Calculated properties

LAK run on Ti₅CN₄ in C2/m, #12, under +2.25% shear between [001] and [010] finished: near-Fermi-level density of states (DOS, window half-width ≈ 0.2 eV) = 0.348 states/eV per atom
TPSS run on cubic perovskite BaMoO3 in Pm-3m, +1% biaxial strain in the (110) plane (remark: doubtful: the k-mesh, or the interpolation on it, may be too coarse) finished: near-Fermi-level density of states (DOS, window half-width ≈ 0.2 eV) = 0.379 states/eV per atom
rev-vdW-DF2 run on NiCu₂Al in Cmmm, #65, +3% isotropic strain within the (010) plane finished: near-Fermi-level density of states (DOS, window half-width ≈ 0.2 eV) = 0.528 states/eV per atom, Fermi-surface average of v_F = 4.778 10⁵ m/s
DFT-LDA run on tetragonal tungsten disilicide, -1.2% strain applied along the [001] axis finished: near-Fermi-level density of states (DOS, window half-width ≈ 0.2 eV) = 0.084 states/eV per atom
r2SCAN meta-GGA run on TiMoCoAl₅ in P4/mmm, #123, +1% strain applied along the [100] axis finished: near-Fermi-level density of states (DOS, window half-width ≈ 0.2 eV) = 0.614 states/eV per atom
DFT (PBEsol) run on Si2GeSn in R3m finished: near-Fermi-level density of states (DOS, window half-width ≈ 0.2 eV) = 0.063 states/eV per atom
DFT-LDA run on L12 Fe₃Au finished: near-Fermi-level density of states (DOS, window half-width ≈ 0.2 eV) = 1.067 states/eV per atom, spin polarisation of the electronic states near the Fermi level = -30.42 %, Voigt–Reuss–Hill shear modulus = 84.12 GPa, polycrystalline Young's modulus (Hill) = 216.4 GPa, elastic modulus C11 = 225.9 GPa, elastic modulus C12 = 140.5 GPa
DFT (PBEsol) run on B₂NP in R3̄m, #166 finished: near-Fermi-level density of states (DOS, window half-width ≈ 0.2 eV) = 0.247 states/eV per atom
PBE+D3(BJ) run on TaWAs2Cl2 in P-6m2, at 4 GPa finished: near-Fermi-level density of states (DOS, window half-width ≈ 0.2 eV) = 0.500 states/eV per atom
DFT (PBEsol) run on ReMoS4, sheet, +1.6% uniaxial strain in its plane, at right angles to a shortest lattice vector finished: near-Fermi-level density of states (DOS, window half-width ≈ 0.2 eV) = 0.488 states/eV per atom, strain energy = 1.799 meV per atom, uniaxial stress (tension positive) = 1.400 N/m
DFT-LDA run on ordered Sn₀.₅Ge₂.₅V₂ in Imm2, #44 finished: near-Fermi-level density of states (DOS, window half-width ≈ 0.2 eV) = 0.761 states/eV per atom
TPSS run on Ti₄CN₃ in Cmmm, #65, +1% isotropic strain within the (100) plane finished: near-Fermi-level density of states (DOS, window half-width ≈ 0.2 eV) = 0.377 states/eV per atom
DFT (PBE) run on MnFeCo6 in P4/mmm finished: near-Fermi-level density of states (DOS, window half-width ≈ 0.2 eV) = 1.408 states/eV per atom, spin polarisation of the electronic states near the Fermi level = -24.25 %, largest atomic spin magnetic moment = 2.552 Bohr magnetons
PBE+SOC run on TaSi3C4 in P3m1, +1.6% uniaxial strain along [0001] finished: near-Fermi-level density of states (DOS, window half-width ≈ 0.2 eV) = 0.357 states/eV per atom
DFT (PBEsol) run on B2 ruthenium aluminide in Pm3̄m, #221 finished: near-Fermi-level density of states (DOS, window half-width ≈ 0.2 eV) = 0.781 states/eV per atom, Fermi-surface average of v_F = 5.641 10⁵ m/s, Voigt–Reuss–Hill shear modulus = 114.8 GPa, polycrystalline Young's modulus (Hill) = 293.1 GPa, elastic modulus C11 = 337.1 GPa, elastic modulus C12 = 159.5 GPa [experiment: shear modulus = 106 GPa (polycrystal, experimental column of Table 8), Young's modulus = 267 GPa]
DFT (PBE) run on RhRu₂Ni in P3m1, #156 finished: near-Fermi-level density of states (DOS, window half-width ≈ 0.2 eV) = 1.258 states/eV per atom, Fermi-surface average of v_F = 3.264 10⁵ m/s, intraband plasma frequency ω_p (isotropic average) = 6.270 eV, intraband plasma frequency ω_p (E ∥ ab) = 6.505 eV, Drude plasma energy ħω_p along the c axis = 5.770 eV, direction-averaged ρλ = 5.678 10⁻¹⁶ Ω m²
DFT (PBE) run on BaCo₂CO in Fmmm, #69 finished: near-Fermi-level density of states (DOS, window half-width ≈ 0.2 eV) = 0.470 states/eV per atom, spin polarisation of the electronic states near the Fermi level = -2.04 %, largest atomic spin magnetic moment = 0.075 Bohr magnetons
TPSS run on Y₂FeAlO₆ in Fm3̄m, #225 finished: near-Fermi-level density of states (DOS, window half-width ≈ 0.2 eV) = 0.392 states/eV per atom, spin polarisation of the electronic states near the Fermi level = -100 %, largest atomic spin magnetic moment = 0.859 Bohr magnetons
PW91 run on distrontium cuprate in Immm, #71 finished: near-Fermi-level density of states (DOS, window half-width ≈ 0.2 eV) = 0.117 states/eV per atom
DFT (PBEsol) run on TiS in P63/mmc finished: near-Fermi-level density of states (DOS, window half-width ≈ 0.2 eV) = 0.569 states/eV per atom, Fermi-surface average of v_F = 2.795 10⁵ m/s
rVV10 run on Pb₄C₃Ge in P3m1, #156 finished: near-Fermi-level density of states (DOS, window half-width ≈ 0.2 eV) = 0.326 states/eV per atom
DFT (PBE) run on Na in Im-3m finished: near-Fermi-level density of states (DOS, window half-width ≈ 0.2 eV) = 0.457 states/eV per atom, Fermi-surface average of v_F = 10.88 10⁵ m/s, Voigt–Reuss–Hill shear modulus = 2.80 GPa, polycrystalline Young's modulus (Hill) = 7.49 GPa, elastic modulus C11 = 8.69 GPa, elastic modulus C12 = 7.19 GPa [experiment: shear modulus = 2.53 GPa (bcc, 298 K), Young's modulus = 6.8 GPa (bcc, 298 K), C11 = 7.32 GPa (single crystal, 298 K), C12 = 6.2 GPa (300 K)]
revPBE run on Cd₅Sn in R32, #155 finished: near-Fermi-level density of states (DOS, window half-width ≈ 0.2 eV) = 0.441 states/eV per atom
revPBE run on TaV₃C₄ in P6̄m2, #187 (remark: doubtful) finished: near-Fermi-level density of states (DOS, window half-width ≈ 0.2 eV) = 0.650 states/eV per atom
r2SCAN meta-GGA run on ordered Zr₀.₅Ti₀.₅N in P6̄m2, #187, +0.75% isotropic strain within the (0001) plane finished: near-Fermi-level density of states (DOS, window half-width ≈ 0.2 eV) = 0.274 states/eV per atom, strain energy = 2.097 meV per atom, mean in-plane stress σ_∥ (positive = tensile) = 4.605 GPa
WC run on ReRu in P3m1 finished: near-Fermi-level density of states (DOS, window half-width ≈ 0.2 eV) = 0.755 states/eV per atom
DFT (PBE) run on Pd2Ir2GeSi in P-6m2 finished: near-Fermi-level density of states (DOS, window half-width ≈ 0.2 eV) = 0.532 states/eV per atom
rev-vdW-DF2 run on TaW6Mo in R-3m, +4.5% shear strain between [0001] and [1-100] finished: near-Fermi-level density of states (DOS, window half-width ≈ 0.2 eV) = 0.407 states/eV per atom
LDA (VWN)+SOC run on LaIrIn₅ in P4/mmm, #123 finished: near-Fermi-level density of states (DOS, window half-width ≈ 0.2 eV) = 0.337 states/eV per atom
TPSS run on TaSiC₂ in P6₃mc, #186 finished: near-Fermi-level density of states (DOS, window half-width ≈ 0.2 eV) = 0.334 states/eV per atom
DFT (PBE) run on AgBi in Fm3̄m, #225 finished: near-Fermi-level density of states (DOS, window half-width ≈ 0.2 eV) = 0.485 states/eV per atom, Fermi-surface average of v_F = 11.62 10⁵ m/s
r2SCAN meta-GGA run on Nb2CSi in Pmmn, at 6 GPa finished: near-Fermi-level density of states (DOS, window half-width ≈ 0.2 eV) = 0.536 states/eV per atom